Calculated properties

[HSE06] MnSnCl6 (space group R3), ε_biax = +1% in the (0001) plane: maximum spin magnetic moment on a single atom = 4.549 μB
[r2SCAN] YVAl6 (space group Cmcm), Amm2 ordered phase, 100% dissimilar pairs (remark: doubtful: it includes the strain energy of another functional's geometry): enthalpy of formation = -0.22 eV per atom
[PBE] Ta5NbC6 (space group P-3m1): a = 3.164 Å, unit cell dimension c = 15.53 Å, D_calc = 13.19 g/cm^3, ⟨d_NN⟩ = 2.235 Å
[MACE-MPA-0 (machine-learned potential)] Ag3Cu2PdSn2 (space group R3m) (remark: without LO-TO splitting): highest-frequency Γ mode without LO–TO splitting = 155 cm-1
[MACE-MPA-0 (machine-learned potential)] Ru3IrO8 (space group Cmmm), +2% biaxial strain in the (010) plane: energy difference ΔE with respect to the unstrained lattice = 13.04 meV atom⁻¹, average in-plane stress (tensile positive) = 9.461 GPa
[PBE+D3(BJ)] BiSbSe2Te, sheet, uniaxially strained by +1% along a shortest lattice vector: theoretical bandgap energy = 0.86 eV
[LDA] IrFeCoSi (space group F-43m): average DOS within approximately ±0.2 eV of the Fermi level = 1.333 states/eV per atom, Fermi velocity averaged over the Fermi surface = 1.944 10⁵ m/s, spin polarization around the Fermi energy = -65.61 %, maximum spin magnetic moment on a single atom = 2.493 μB
[PBEsol] GaAlO3 (space group Cm), -0.8% uniaxial strain parallel to [001]: theoretical bandgap energy = 3.14 eV; vs expt.: GaAlO3 (alloy, R-3c): band gap 6.45 eV (film, XPS energy-loss onset)
[optB88-vdW] Pb2LaNbO6 (space group Fm-3m), same cell size and shape as Ba2LaNbO6: theoretical lowest direct band-gap energy E_dir = 1.627 eV
[GW (G0W0 from PBE)] Ga2InP3 (space group P3m1), ε_biax = -0.75% in the (0001) plane: theoretical bandgap energy = 1.71 eV
[RPBE] Li2PbNSb (space group P4/mmm): V/N = 19.4 Å³/atom
[r2SCAN] GaAlNAs (space group P3m1), ε_biax = +2% in the (0001) plane: lowest optical phonon frequency at Γ (imaginary shown as negative) = 87.93 cm-1
[r2SCAN] hcp elemental thallium, ε_biax = +0.5% in the (0001) plane (remark: doubtful: the k-mesh, or the interpolation on it, may be too coarse): lowest optical phonon frequency at Γ (imaginary shown as negative) = 31.18 cm-1
[MS2] ordered ZrSe1.5S0.5, sheet: electron band mass = 0.42 m₀
[HSE06] hafnium germanate (HfGeO4) (space group Pmmn): theoretical lowest direct band-gap energy E_dir = 3.215 eV
[PBE+D3] orthorhombic magnesium silicon nitride (remark: doubtful: it includes the strain energy of another functional's geometry): enthalpy of formation = -1.29 eV per atom
[PET-OMat-S (machine-learned potential)] nickel monoselenide (NiSe) (space group P4_2/mmc), -3% uniaxial strain parallel to [001]: lowest optical phonon frequency at Γ (imaginary shown as negative) = 127.2 cm-1
[PBE+D4] GaBNAs (space group P3m1): V/N = 12.8 Å³/atom
[PBEsol] cubic perovskite barium metatitanate (remark: without LO-TO splitting): highest-frequency Γ mode without LO–TO splitting = 467 cm-1; vs expt.: BaTiO3 (P4mm): highest zone-centre phonon 515 cm⁻¹ (single crystal, Raman)
[AM05] ZrN (space group P63/mmc): average DOS within approximately ±0.2 eV of the Fermi level = 0.375 states/eV per atom
[PBEsol] Mn2Fe2PdNi11 (space group Amm2), ε_biax = +1% in the (100) plane: first-shell Fe bond distance (max.) = 2.572 Å, strain perpendicular to the (100) plane = -1.156 %
[vdW-DF-C09] D022 tantalum trialuminide: V/N = 15.8 Å³/atom; vs expt.: volume 15.75 Å³/atom (293 K, diffraction)
[PBEsol] Zn3SeTe2 (space group P3m1): D_calc = 5.655 g/cm^3, ⟨d_NN⟩ = 2.529 Å, a = 4.190 Å, unit cell dimension c = 10.24 Å, Zn-site bond length averaged over the 4 nearest neighbours = 2.566 Å
[HSE06@PBE] MgCdZn2O4 (space group Amm2), -2.4% biaxial strain in the (001) plane: theoretical lowest direct band-gap energy E_dir = 2.223 eV